GGA-PBEsol run on CuCr₂Se₄ (I4₁/amd), Sb_Cu, 1-in-4 replacement finished: spin polarisation of the electronic states near the Fermi level = 68.92 %, cell spin magnetic moment = 22.01 μ_B, largest local magnetic moment (spin contribution) = 2.828 μ_B
PBE+D3 run on LaCuSb₂ (100) (P4/nmm), 6.5 Å thick film finished: near-Fermi-level density of states (DOS, window half-width ≈ 0.2 eV) = 0.462 states/eV per atom
GGA-PBE run on YTlGe (010) (Cmcm), 15.5 Å thick film finished: work function = 3.49 eV
SevenNet-l3i5 (machine-learned potential) run on HfTi₃S₄O₄ (Cmmm) finished: volume per atom = 15.2 Å^3/atom
r²SCAN+rVV10 run on WZrS₂Te₂ (P-6m2), As_Te, 1-in-8 replacement (remark: doubtful: it includes the strain energy of another functional's geometry) finished: ΔE_sub = 0.74 eV
PET-OMAD-S (machine-learned potential) run on Al₄AsPS₃ (P-6m2) finished: E_form = -0.49 eV atom⁻¹
PBE+D3(BJ) run on Zn₄Sn₂SiGeN₈ (P1) finished: E_form = -0.29 eV atom⁻¹
DFT-LDA run on Au3In (Pmmn) finished: cell length a = 4.678 Å, b-axis length = 5.870 Å, c-axis length = 5.115 Å, theoretical density = 16.69 g/cm3, nearest-neighbor distance averaged over all atoms = 2.884 Å, minimum atomic pair distance r_min = 2.881 Å [observed: a = 4.746, b = 5.864, c = 5.168 Å (X-ray diffraction, on the paper's own axes)]
GGA-PBEsol run on Ru₃Pt₅ (C2/m), neutral Ru_Pt (next to 7 Pt and 5 Ru), Ru-rich case, periodic cell with 24 atoms finished: E_f = -0.06 eV
PET-OMAD-S (machine-learned potential) run on TiNbGe4 (F222) finished: Hill-averaged shear modulus G_H = 94.51 GPa, VRH-averaged elastic modulus E = 228.5 GPa, ν (Hill average) = 0.209, longitudinal wave velocity of the polycrystalline aggregate = 5.811 km s⁻¹, shear sound speed (polycrystalline) = 3.525 km s⁻¹, θ_D^el = 463.2 K
GGA-PBE run on PdAuAl₄ (R-3m) finished: volume per atom = 18.0 Å^3/atom
GGA-PBE run on Bi₂Te₂Se (R-3m), ultrathin sheet, number of layers: 2 finished: m_h* (harmonic average over directions) = 0.253 mₑ
GGA-PBE run on MgTe (Cmc21), As substituting for Te, under +1.5% of biaxial strain in the (10-10) plane, 1 in 16 finished: ΔE_sub = 2.05 eV
PET-OMat-S (machine-learned potential) run on C49 TiSi₂ (001), 10.6 Å thick film finished: E_surf = 1.64 J/m2
MACE-MPA-0 (machine-learned potential) run on HfGe3Si4O16 (P1) finished: E_form = -2.58 eV atom⁻¹
WC run on hexagonal Laves phase LuOs₂ finished: near-Fermi-level density of states (DOS, window half-width ≈ 0.4 eV) = 0.910 states/eV per atom